Computed values

crystal	symmetry	system	method	remark	average volume per atom [Å³ per atom]	measured
rhombohedral Zr2VFe3	R-3m, rhombohedral	-	PBEsol	-	14.0	-
orthorhombic TiWB	Cmcm, orthorhombic	-	PBEsol	-	12.0	-
monoclinic PtBr2	P2_1/c, monoclinic	-	PET-OMat-S (machine-learned potential)	-	33.2	-
hexagonal SrCuGe	P-6m2, hexagonal	-	r2SCAN	-	23.4	-
tetragonal PtNiSi	P4/nmm, tetragonal	-	HSE06	-	12.5	-
monoclinic Y5InN6	P2/m, monoclinic	-	r2SCAN	-	14.3	-
zinc-blende CdTe	-	-	MS2	-	34.6	volume = 34.01 Å³/atom (diffraction)
cubic Mg3CdS4	P-43m, cubic	-	r2SCAN	-	23.2	-
rhombohedral Ge2Bi2Te5	R3m, rhombohedral	-	LDA	-	29.8	-
hexagonal Zr3Ru2NiGa3	P-62m, hexagonal	-	HSE06	-	16.3	-
tetragonal BaMgRh2N2	P4/mmm, tetragonal	-	r2SCAN	-	18.2	-
tetragonal RhPb2	I4/mcm, tetragonal	-	r2SCAN	-	22.2	volume = 21.64 Å³/atom (diffraction)
orthorhombic Al4NAs3	Amm2, orthorhombic	+3% isotropic strain within the (010) plane	r2SCAN-L	-	20.0	-
LuMn2O6	P-31m	-	HSE06	-	10.9	-
cubic antiperovskite Ca3GeO	-	at p = 4 GPa	BLYP	-	20.6	Ca3GeO (Pm-3m) at ambient pressure: volume = 21.14 Å³/atom (diffraction)
monoclinic LuScHf2Ge8	Cm, monoclinic	-	SevenNet-0 (machine-learned potential)	-	18.9	-
tetragonal BeAg2TiSe4	I-4, tetragonal	-	LDA	-	21.9	-
tetragonal AgCd2InO4	I-42m, tetragonal	-	HSE06	-	16.5	-
Li2CdCl2Br2	Cmmm	-	PBEsol	-	22.0	-
H3OI	R3m	-	rVV10	doubtful: it relaxed to a cell whose proportions differ from the given one's by over 8%	16.1	-
trigonal MgCd2SSe2	P3m1, trigonal	-	r2SCAN	-	21.3	-
tetragonal In3P2Sb	I-4m2, tetragonal	at p = 3 GPa	PBEsol	-	26.9	-
trigonal HfV3Si2C6	P3m1, trigonal	-	PBEsol	-	11.6	-
Ti5Ru4Al	P4/mmm	-	MACE-MPA-0 (machine-learned potential)	-	14.9	-
tetragonal InAlAsBi	P-4m2, tetragonal	-	r2SCAN	-	30.1	-
tetragonal Al5P2AsSb2	I-4m2, tetragonal	-	PBEsol	-	24.1	-
orthorhombic CaAu	Cmcm, orthorhombic	-	LDA	-	23.6	-
tetragonal AuTaF6	P4_2/mcm, tetragonal	-	PBEsol	-	15.1	-
trigonal InAl2N3	P3m1, trigonal	+0.75% isotropic strain within the (10-10) plane	PET-OMat-S (machine-learned potential)	-	12.5	-
GeSi5C6	R3	-	PET-OMAD-S (machine-learned potential)	-	10.6	-
rhombohedral CsSbCl6	R-3, rhombohedral	+1.2% isotropic strain within the (0001) plane	r2SCAN	-	31.4	-
trigonal GeO2	P-3m1, trigonal	-	LDA	-	10.6	GeO2 (P42/mnm): volume = 9.23 Å³/atom (diffraction)